Compound, Symmetry, Case, expt., Functional, Remark, Calculated minimum direct band gap [eV]
WMoS4, -, sheet, -, r²SCAN, -, 1.813
Zn2VAsO7, C2/m, -, -, HSE06, -, 4.148
LuYAl2O6, R32, at p = 1.5 GPa, -, HSE06@PBE, -, 7.268
ZrPCl, P3m1, "(0001) in-plane biaxial strain of +2.4%, no out-of-plane cell relaxation", -, GW (G₀W₀@PBE), -, 2.715
Mg3Sb2, P-3m1, -, -, LDA, doubtful: the gap is so narrow that the bands may be crossed or inverted, 1.168
wurtzite AlAs, -, lattice fixed to that of GaAs, unstrained AlAs (phase not stated): smallest direct gap = 3.05 eV (4 K), PBEsol, -, 1.763
HfSiZr2O8, I-42m, -, -, PBE, -, 4.430
MgSn5O6, P4mm, under biaxial strain of +1.2% in the (001) plane, -, revPBE+D3, -, 1.555
alpha-Si3N4, -, -, "optical gap = 5.6 eV (powder, diffuse reflectance edge)", PBE, -, 4.747
ordered Cs0.5Rb0.5TlCl3, F-43m, -, -, optB88-vdW, -, 1.526
ordered AlSe0.5S0.5, P3m1, under biaxial strain of +3% in the (0001) plane, -, HSE06@PBE, -, 2.508
Mg2Si, Fm-3m, -, smallest direct gap = 2.17 eV, HSE06, -, 2.607
Cd6SeTe5, Cm, -, -, PBE+D3, -, 0.624
TiZr2O6, Immm, -, -, PBEsol, -, 1.760
ordered Cd0.2Zn0.8O, Cm, under biaxial strain of -0.8% in the (001) plane, -, PBEsol, -, 0.239
ScInAl2O6, R3, under biaxial strain of -3% in the (0001) plane, -, PBEsol, -, 3.777
BaPbHf2O6, P4/mmm, -, -, HSE06@PBE, -, 4.862
In2AlAs3, Imm2, -, -, PBE0@PBE, -, 1.583
ScGeSbTe4, R3m, +2% biaxial strain in the (0001) plane, -, rVV10, -, 0.331
Al2PAs, P-4m2, +3% shear strain between [100] and [001], -, PBE0, -, 2.828
Li6AsO5Cl, F-43m, under biaxial strain of +0.75% in the (001) plane, -, rSCAN, -, 4.555
AgInSeS, I212121, -, -, GLLB-SC, -, 0.929
Zr3Ge3N8, R3, -, -, revTPSS, -, 2.401
Bi2OSeCl2, P-4m2, on the lattice of Bi2OSCl2, -, PBE, -, 1.635